Calculated properties

SnZnAgNaS₄ (#82), (100)-plane biaxial strain: +1% by DFT-HSE06 → calculated smallest direct gap 2.057 eV, energy relative to the unstrained cell 0.635 meV/atom, mean in-plane stress, positive in tension 0.440 GPa
Zn₂CaCs₂S₄ (#12), using the Cs₂CaCd₂S₄ cell parameters by evGW0@PBEsol → calculated smallest direct gap 3.817 eV
Al2B6N5P3 (P3m1) by DFT (LDA) → calculated smallest direct gap 1.043 eV
CN6O (Pnma), at 2 GPa by DFT (LDA) → calculated smallest direct gap 3.331 eV
AlFeNaH₆ (#149), (0001)-plane biaxial strain: +0.75% by B3LYP → calculated smallest direct gap 3.485 eV
BiHg₂SbO₆ (#148) by DFT-HSE06 → calculated smallest direct gap 3.050 eV, median energy of the optical transitions 7.117 eV
C₁₆H₁₀ZnN₄O₂ (#2), uniaxial strain ∥ [100]: +2.4% by RS-DDH → calculated smallest direct gap 4.681 eV
CCl₃F₃Ge (#12), uniaxial strain ∥ [100]: +1% by r2SCAN+rVV10+SOC → calculated smallest direct gap 5.198 eV
FeSi-type RuSi (#198) by N12-SX → calculated smallest direct gap 0.938 eV [experimental value: band gap 0.31 eV (activated resistivity)]
C₆N₆O₃ (#4), biaxially strained by +2.25% in the (001) plane, cell otherwise fixed by r2SCAN+rVV10 → calculated smallest direct gap 3.060 eV
CsSnPBr6 (P312) by TM → calculated smallest direct gap 2.296 eV
Cs₂Te₃ (#36), uniaxial strain ∥ [100]: -2% by AM05 → calculated smallest direct gap 0.679 eV